tetragonal SrGaInS4 (P4/nbm, tetragonal) by r²SCAN+rVV10 -> formation energy -1.3 eV atom⁻¹
tetragonal Ni3RhZr8 (P422, tetragonal) by r2SCAN meta-GGA -> DOS within ~0.4 eV of E_F 1.086 states/eV per atom, highest Gamma-point phonon wavenumber of the calculated cell 217.0 1/cm, energy relative to the composition-weighted average of RhZr2 and NiZr2 in their I4/mcm forms -5.232 meV atom⁻¹
hexagonal Y3PtAl3Sn2 (P-62m, hexagonal) by DFT (PBEsol) -> calculated bandgap energy 0.0 eV
tetragonal NaCuC2 (P4/mmm, tetragonal), -0.5% strain applied along the [100] axis by HSE06 hybrid DFT -> calculated bandgap energy 2.0 eV
MgLa2TiO6 (R-3) by DFT (PBEsol) (remark: without LO-TO splitting) -> ω_max(Γ) 719 1/cm; vs measured: MgLa2TiO6 (P21/c): highest zone-centre phonon 722.2 cm⁻¹ (powder, Raman)
orthorhombic SiSSe (Ima2, orthorhombic) by optB86b-vdW (remark: doubtful: it relaxed to a cell whose proportions differ from the given one's by over 8%) -> lowest zone-center optical phonon frequency (negative if imaginary) 67.30 1/cm
monoclinic In2SnGeS4 (P2/m, monoclinic) by mBEEF -> DOS within ~0.2 eV of E_F 0.371 states/eV per atom
tetragonal SiGe7 (P-4m2, tetragonal), -3% strain applied along the [110] axis by GFN1-xTB (tight binding) -> lowest zone-center optical phonon frequency (negative if imaginary) 53.49 1/cm
Mn3ReGa4Si4 (I4mm) by r2SCAN meta-GGA -> volume 13 Å3/atom
hexagonal TiNiGe (P-62m, hexagonal) by r2SCAN meta-GGA -> DOS within ~0.4 eV of E_F 0.638 states/eV per atom, highest Gamma-point phonon wavenumber of the calculated cell 312.6 1/cm
monoclinic TaPt2S3Se3 (Cm, monoclinic) by r²SCAN+D3(BJ) -> DOS within ~0.4 eV of E_F 0.414 states/eV per atom
CrGe (P213) by MS-PBEl -> net magnetization 0.9 Bohr magnetons per atom
monoclinic InAl3Sb4 (Cm, monoclinic) by AM05 -> formation energy -0.1 eV atom⁻¹
hexagonal SrPtAs (P-6m2, hexagonal) by HSE06 hybrid DFT (remark: doubtful: it includes the strain energy of another functional's geometry) -> formation energy -1.1 eV atom⁻¹
cubic ZrAuAl (F-43m, cubic) by PET-OMAD-S (machine-learned potential) -> volume 20 Å3/atom
PdSnSb2 (Cmmm) by HISS -> volume 24 Å3/atom
AgNCO (Cmcm), +1.6% biaxial strain in the (010) plane by rVV10 (remark: without LO-TO splitting) -> ω_max(Γ) 2084 1/cm
cubic Ba2HfTaO6 (Fm-3m, cubic) by SevenNet-0 (machine-learned potential) -> polycrystalline longitudinal elastic wave velocity v_l 5.499 km s⁻¹, polycrystalline transverse sound velocity 2.966 km s⁻¹, Debye temperature (elastic) 404.1 K
Cu3In (I4/mmm) by DFT (PBEsol) -> DOS within ~0.2 eV of E_F 0.281 states/eV per atom, ⟨v_F⟩ 12.05 10⁵ m/s, intraband plasma frequency ω_p (isotropic average) 9.070 eV, in-plane Drude plasma frequency 9.075 eV, c-axis Drude plasma frequency 9.060 eV, orientation-averaged ρλ product 7.394 10⁻¹⁶ Ω m²
hexagonal Ti6AlSiC4 (P-6m2, hexagonal) by HSE12s -> volume 12 Å3/atom
LiBeSb (P63mc) by r2SCAN meta-GGA -> formation energy -0.3 eV atom⁻¹
rhombohedral HgCd4Se5 (R3m, rhombohedral) by HSE06 hybrid DFT -> calculated bandgap energy 1.0 eV
tetragonal Ba4CaTe5 (I4/mmm, tetragonal) by HSE06 hybrid DFT -> volume 42 Å3/atom
tetragonal Mg2LaPtGa (I4mm, tetragonal) by rVV10 -> calculated bandgap energy 0.0 eV